formula & space group & measured & theory & result \\
\hline
tetragonal AgCdCuGeSe₄ & I4̄ & - & PET-OMAD-S+D3(BJ) (machine-learned potential) & elastic constant C44 24.82 GPa; Poisson's ratio (Hill average) 0.380; longitudinal speed of sound in a polycrystal 3.827 km/s; transverse speed of sound in a polycrystal 1.683 km/s; elastic Debye temperature 198.2 K \\
ZnSiO3 & R3c & - & MACE-MPA-0+D3(BJ) (machine-learned potential) & elastic constant C44 118.4 GPa; Poisson's ratio (Hill average) 0.261; longitudinal speed of sound in a polycrystal 8.631 km/s; transverse speed of sound in a polycrystal 4.907 km/s; elastic Debye temperature 794.1 K \\
tetragonal Hg₄S₂SeTe & P4̄m2 & - & PBEsol & elastic constant C44 14.95 GPa; Poisson's ratio (Hill average) 0.388; longitudinal speed of sound in a polycrystal 2.971 km/s; transverse speed of sound in a polycrystal 1.272 km/s; elastic Debye temperature 140.3 K \\
tetragonal HfMo₂Zr & P4/mmm & - & PET-OMAD-S (machine-learned potential) & elastic constant C44 25.05 GPa; Poisson's ratio (Hill average) 0.409; longitudinal speed of sound in a polycrystal 4.097 km/s; transverse speed of sound in a polycrystal 1.607 km/s; elastic Debye temperature 207.6 K \\
rhombohedral CsSe₂Y & R3m & - & PET-OMat-S (machine-learned potential) & elastic constant C44 16.13 GPa; Poisson's ratio (Hill average) 0.264; longitudinal speed of sound in a polycrystal 3.515 km/s; transverse speed of sound in a polycrystal 1.990 km/s; elastic Debye temperature 205.2 K \\
tetragonal In₇NP₆ & I4̄m2 & - & GFN1-xTB (tight binding) & elastic constant C44 30.14 GPa; Poisson's ratio (Hill average) 0.338; Vickers hardness (empirical estimate) 3.690 GPa; longitudinal speed of sound in a polycrystal 4.595 km/s; transverse speed of sound in a polycrystal 2.273 km/s; elastic Debye temperature 259.2 K \\
cubic InLiPtTi & F4̄3m & - & PBEsol & elastic constant C44 96.58 GPa; Poisson's ratio (Hill average) 0.295; longitudinal speed of sound in a polycrystal 4.771 km/s; transverse speed of sound in a polycrystal 2.571 km/s; elastic Debye temperature 342.6 K \\
rhombohedral BaIO₆RbSr & R3 & - & MACE-MPA-0 (machine-learned potential) & elastic constant C44 15.54 GPa; Poisson's ratio (Hill average) 0.310; longitudinal speed of sound in a polycrystal 3.932 km/s; transverse speed of sound in a polycrystal 2.062 km/s; elastic Debye temperature 256.8 K \\
trigonal C₅Si₄Ta & P3m1 & - & MACE-MPA-0 (machine-learned potential) & elastic constant C44 74.69 GPa; Poisson's ratio (Hill average) 0.279; longitudinal speed of sound in a polycrystal 8.028 km/s; transverse speed of sound in a polycrystal 4.442 km/s; elastic Debye temperature 656.1 K \\
cubic PdSn₂ & Fm3̄m & PdSn2 (tetragonal, I41/acd): Debye temperature 172.2 K (calorimetric, low-temperature heat capacity) & LDA & elastic constant C44 21.37 GPa; Poisson's ratio (Hill average) 0.393; longitudinal speed of sound in a polycrystal 3.876 km/s; transverse speed of sound in a polycrystal 1.628 km/s; elastic Debye temperature 196.5 K \\
tetragonal AuCl₂Rb₃ & I4/mmm & - & PET-OMat-S (machine-learned potential) & elastic constant C44 3.91 GPa; Poisson's ratio (Hill average) 0.265; longitudinal speed of sound in a polycrystal 2.296 km/s; transverse speed of sound in a polycrystal 1.298 km/s; elastic Debye temperature 125.6 K \\
tetragonal BaCaMg & P4/nmm & - & PET-OMAD-S (machine-learned potential) & elastic constant C44 12.37 GPa; Poisson's ratio (Hill average) 0.244; longitudinal speed of sound in a polycrystal 3.055 km/s; transverse speed of sound in a polycrystal 1.777 km/s; elastic Debye temperature 172.4 K \\
NaCa3Zn2 & P4mm & - & PET-OMat-S (machine-learned potential) & elastic constant C44 13.09 GPa; Poisson's ratio (Hill average) 0.214; longitudinal speed of sound in a polycrystal 3.550 km/s; transverse speed of sound in a polycrystal 2.141 km/s; elastic Debye temperature 226.8 K \\
rhombohedral ClGeSr & R3̄m & - & PET-MAD-S 1.6 (machine-learned potential) & elastic constant C44 12.60 GPa; Poisson's ratio (Hill average) 0.244; longitudinal speed of sound in a polycrystal 3.237 km/s; transverse speed of sound in a polycrystal 1.885 km/s; elastic Debye temperature 204.1 K \\
hexagonal B₂PSeTi₄ & P6̄m2 & - & MACE-MPA-0 (machine-learned potential) & elastic constant C44 118.5 GPa; Poisson's ratio (Hill average) 0.241; longitudinal speed of sound in a polycrystal 7.344 km/s; transverse speed of sound in a polycrystal 4.291 km/s; elastic Debye temperature 588.1 K \\
trigonal AsGa₅InN₅ & P3m1 & - & PBEsol & elastic constant C44 53.13 GPa; Poisson's ratio (Hill average) 0.305; Vickers hardness (empirical estimate) 9.376 GPa; longitudinal speed of sound in a polycrystal 5.976 km/s; transverse speed of sound in a polycrystal 3.168 km/s; elastic Debye temperature 441.5 K \\
cubic Al₂CoRh & Fm3̄m & - & BEEF-vdW & elastic constant C44 116.7 GPa; Poisson's ratio (Hill average) 0.283; longitudinal speed of sound in a polycrystal 6.569 km/s; transverse speed of sound in a polycrystal 3.613 km/s; elastic Debye temperature 513.7 K \\
rhombohedral F₆PdRu & R3̄ & - & SevenNet-0 (machine-learned potential) & elastic constant C44 24.22 GPa; Poisson's ratio (Hill average) 0.171; longitudinal speed of sound in a polycrystal 2.769 km/s; transverse speed of sound in a polycrystal 1.744 km/s; elastic Debye temperature 236.0 K \\
tetragonal HfMo₄N₄Zr₃ & I4mm & - & MACE-MPA-0 (machine-learned potential) & elastic constant C44 91.90 GPa; Poisson's ratio (Hill average) 0.308; longitudinal speed of sound in a polycrystal 6.904 km/s; transverse speed of sound in a polycrystal 3.636 km/s; elastic Debye temperature 508.0 K \\
rhombohedral Al₂MgO₆Si & R3̄ & - & MACE-MPA-0 (machine-learned potential) & elastic constant C44 100.6 GPa; Poisson's ratio (Hill average) 0.230; longitudinal speed of sound in a polycrystal 10.12 km/s; transverse speed of sound in a polycrystal 5.993 km/s; elastic Debye temperature 943.9 K \\
MgSiO3 & R3c & MgSiO3 (enstatite, Pbca): Poisson's ratio 0.22, Debye temperature 719 K; MgSiO3 (perovskite, Pnma): longitudinal speed of sound 10.94 km/s (298 K), transverse speed of sound 6.69 km/s (298 K) & PET-OMAD-S (machine-learned potential) & elastic constant C44 138.7 GPa; Poisson's ratio (Hill average) 0.239; longitudinal speed of sound in a polycrystal 10.38 km/s; transverse speed of sound in a polycrystal 6.080 km/s; elastic Debye temperature 986.2 K \\
tetragonal ClFRb & I4/mmm & - & PET-MAD-S 1.6 (machine-learned potential) & elastic constant C44 1.87 GPa; Poisson's ratio (Hill average) 0.363; longitudinal speed of sound in a polycrystal 3.235 km/s; transverse speed of sound in a polycrystal 1.499 km/s; elastic Debye temperature 172.7 K \\
trigonal C₂Mn₃Sn₂V & P3m1 & - & PET-OMat-S (machine-learned potential) & elastic constant C44 49.89 GPa; Poisson's ratio (Hill average) 0.288; longitudinal speed of sound in a polycrystal 5.128 km/s; transverse speed of sound in a polycrystal 2.796 km/s; elastic Debye temperature 395.7 K \\
tetragonal BrFr₂I₄P & I4mm & - & PET-MAD-S 1.6 (machine-learned potential) & elastic constant C44 7.63 GPa; highest zone-centre vibration of the computed cell 345.0 cm⁻¹; energy of mixing from Fr2PBr5 and Fr2PI5 in the I4mm structure -3.011 meV/atom; Poisson's ratio (Hill average) 0.285; longitudinal speed of sound in a polycrystal 1.985 km/s; transverse speed of sound in a polycrystal 1.089 km/s \\
hexagonal ZnZr₅ & P6̄2m & - & PET-MAD-S 1.6 (machine-learned potential) & elastic constant C44 27.48 GPa; Poisson's ratio (Hill average) 0.353; longitudinal speed of sound in a polycrystal 4.241 km/s; transverse speed of sound in a polycrystal 2.019 km/s; elastic Debye temperature 242.2 K \\
hexagonal Ag₅Ti & P6̄2m & - & PET-OMAD-S (machine-learned potential) & elastic constant C44 34.79 GPa; Poisson's ratio (Hill average) 0.339; longitudinal speed of sound in a polycrystal 4.277 km/s; transverse speed of sound in a polycrystal 2.110 km/s; elastic Debye temperature 277.2 K \\
trigonal Ca₂CuZn₆ & P3̄m1 & - & PBEsol & elastic constant C44 26.00 GPa; Poisson's ratio (Hill average) 0.391; longitudinal speed of sound in a polycrystal 3.879 km/s; transverse speed of sound in a polycrystal 1.643 km/s; elastic Debye temperature 213.2 K \\
trigonal AlC₂NbTi₂ & P3m1 & - & MACE-MPA-0 (machine-learned potential) & elastic constant C44 104.3 GPa; Poisson's ratio (Hill average) 0.226; longitudinal speed of sound in a polycrystal 7.808 km/s; transverse speed of sound in a polycrystal 4.644 km/s; elastic Debye temperature 650.6 K \\
trigonal GeLa₃S₂ & P3̄m1 & - & PET-OMAD-S (machine-learned potential) & elastic constant C44 45.36 GPa; Poisson's ratio (Hill average) 0.364; longitudinal speed of sound in a polycrystal 4.137 km/s; transverse speed of sound in a polycrystal 1.913 km/s; elastic Debye temperature 215.2 K \\
tetragonal AgIn₃P₂Se₂ & P4̄m2 & - & LDA & elastic constant C44 23.36 GPa; Poisson's ratio (Hill average) 0.359; longitudinal speed of sound in a polycrystal 4.103 km/s; transverse speed of sound in a polycrystal 1.926 km/s; elastic Debye temperature 217.7 K \\
Zn2Hg2STe3 & R3m & - & Stillinger-Weber (force field) & elastic constant C44 17.57 GPa; Poisson's ratio (Hill average) 0.342; longitudinal speed of sound in a polycrystal 3.321 km/s; transverse speed of sound in a polycrystal 1.627 km/s; elastic Debye temperature 177.8 K \\
rhombohedral AlLaPd₂ & R3̄m & - & PET-OMat-S (machine-learned potential) & elastic constant C44 22.90 GPa; Poisson's ratio (Hill average) 0.350; longitudinal speed of sound in a polycrystal 3.967 km/s; transverse speed of sound in a polycrystal 1.907 km/s; elastic Debye temperature 231.1 K \\